DFT results

With SCAN, we obtain for scheelite-type calcium molybdenum oxide (biaxial ε∥ = +1%, (001) plane) an E_strain of 1.351 meV/atom and an average in-plane stress (σxx + σyy)/2 (tensile > 0) of 1.809 GPa.
Calculations on GdScO2 in R-3m (at 12 GPa) with r2SCAN50 yield a net spin moment of 1.8 μB per atom.
With PBEsol, we obtain for ordered In0.2Ga0.8Sb in R3m (at a pressure of 1.5 GPa) a lowest q = 0 optical phonon frequency ν_opt (minus sign if imaginary) of 27.09 cm⁻¹.
Calculations on CaPbS2 in R-3m with r2SCAN yield a cell volume per atom of 25 Å³/atom.
With PET-OMAD-S (machine-learned potential), we obtain for YHf2B6 in P6/mmm a bulk modulus of 207 GPa.
Calculations on In4AlPBi4 in I-4m2 with HISS yield a calculated E_gap of 0.0 eV.
Calculations on Co3Si in P63/mmc (-2.4% uniaxial strain along [0001]) with PBEsol yield a cell volume per atom of 10 Å³/atom.
Calculations on Ta4VC2N3 in P3m1 with mBEEF yield a cell volume per atom of 10 Å³/atom.
With HSE06, we obtain for ordered In0.6Al0.4As in R3m (at a pressure of 4 GPa) a calculated E_gap of 1.3 eV.
Calculations on ordered Cd0.25Zn0.75Se0.5Te0.5 in Cm (biaxial ε∥ = +2.4%, (001) plane) with Stillinger-Weber (force field) yield a lowest q = 0 optical phonon frequency ν_opt (minus sign if imaginary) of 70.33 cm⁻¹.
Calculations on WRu3Ge4 in R3 with HSE06 yield a density of states within about 0.2 eV of the Fermi energy of 0.374 states/eV per atom, a shear modulus (VRH average) of 88.33 GPa, an aggregate Young's modulus Y (VRH) of 231.7 GPa, a C11 of 353.3 GPa, a C12 of 143.3 GPa and a C13 of 112.8 GPa.
Calculations on Nb4GaSi in I422 with LDA (remark: doubtful: it includes the strain energy of another functional's geometry) yield a formation energy per atom of -0.4 eV/atom.
Calculations on MoPdNi2Ge2 in P4mm (-1.5% uniaxial strain along [001], other dimensions held) with r2SCAN yield a density of states within about 0.2 eV of the Fermi energy of 0.787 states/eV per atom, an E_strain of 2.896 meV/atom and an applied uniaxial stress (σ > 0 for tension) of -4.791 GPa.
With MS-B86bl, we obtain for BaMg2SbBi in P3m1 a conduction-band effective mass of 0.32 m₀.
With PBEsol, we obtain for CaPt4Ag in F-43m a calculated E_gap of 0.0 eV.
With Stillinger-Weber (force field), we obtain for ordered CdS0.8Se0.2 in Cm (+1.5% uniaxial deformation along [010]) a cell volume per atom of 26 Å³/atom.
With r2SCAN+D3(BJ)-ATM, we obtain for Sr2Ca2AsS2Cl in Imm2 an average high-frequency dielectric constant of 5.031 and a mean long-wavelength refractive index of 2.243.
With Tersoff (force field), we obtain for ordered Ge0.2Si0.8 in I-4m2 (at a pressure of 1 GPa) a cell volume per atom of 20 Å³/atom.
Calculations on MgZrIrRh in F-43m (lattice parameters set to MgTiIrRh values) with r2SCAN yield a resistivity ρ at 300 K of 6 μΩ-cm.
Calculations on YAu5As in P4/mmm with MACE-MPA-0 (machine-learned potential) yield a C44 of 3.61 GPa, a Poisson's ratio from the Hill-averaged bulk and shear moduli of 0.458, an isotropic aggregate VP of 2.607 km s⁻¹, a speed of sound (shear waves, polycrystal) of 0.730 km s⁻¹ and a ΘD (elastic) of 90.36 K.
With PET-MAD-S 1.6 (machine-learned potential), we obtain for TaW2N3 in Cm a lowest q = 0 optical phonon frequency ν_opt (minus sign if imaginary) of 126.0 cm⁻¹.
Calculations on ferric niobate (FeNbO4) in Pnc2 with HSE06 (remark: not the ground state) yield a maximum atom-resolved spin moment of 4.192 Bohr magnetons.
With r2SCAN, we obtain for ordered Zr0.75Hf0.25Al2 in P3m1 a density of states within about 0.4 eV of the Fermi energy of 0.335 states/eV per atom.
With PBEsol, we obtain for strontium acetylide-II in C2/c a cell volume per atom of 19 Å³/atom. Experiment gives it a volume of 19.25 Å³/atom (diffraction).